| Crystal | Symmetry | System | Functional | Remark | Result | measured |
|---|---|---|---|---|---|---|
| Cu₂InSb | No. 11 | - | DFT-PBEsol | - | volume per atom 18 Å3/atom | - |
| C₂CaO₆Sn | No. 148 | -1.5% biaxial strain parallel to (0001) | DFT-HSE06 | - | a 5.033 angstrom; lattice parameter c 18.11 angstrom; density 3.495 g/cm^3; average nearest-neighbor distance 1.514 angstrom; minimum distance from O to its nearest neighbors 1.285 angstrom; distance from O to its farthest first-shell neighbor 1.285 angstrom | - |
| FePt2Ni | P4/mmm | - | DFT-PBEsol | - | electronic DOS in a window of about ±0.2 eV centered on the Fermi energy 1.227 states/eV per atom; average electron speed at the Fermi level 3.225 10⁵ m/s; DOS spin polarization near EF -24.65 %; highest spin moment of any atom 2.849 Bohr magnetons; MAE per atom (> 0 for easy axis) 1.658 meV per atom; magnetocrystalline anisotropy energy density (positive for an easy axis) 20.27 MJ/m³ | - |
| AlGaO3 | C2/c | - | DFT-PBEsol | - | calculated E_gap 2.9 eV | AlGaO3 (alloy, R-3c): band gap 6.45 eV (film, XPS energy-loss onset) |
| NiPtW₂ | No. 123 | - | DFT-PBEsol | - | volume per atom 14 Å3/atom | - |
| HgIn₄P₄S | No. 160 | - | DFT-HSE06 | - | calculated min. direct gap 1.161 eV | - |
| Xe | Fmmm | - | DD-r2SCANH | doubtful: the result may owe much to the strain of another method's geometry | onset of the high-absorption region (α ≥ 10/μm) 10.59 eV; spectral reflectance at 589 nm 2.747 %; RI at 589 nm 1.397; RI at 193 nm 1.473; absorption index k at 193 nm 0.000 | Xe (solid, Fm-3m): refractive index 1.49 (at 488 nm, 60 K) |
| Br₂CuFeI₂ | No. 1 | - | SCAN0 | - | magnetic moment per atom 0.0 μB/atom | - |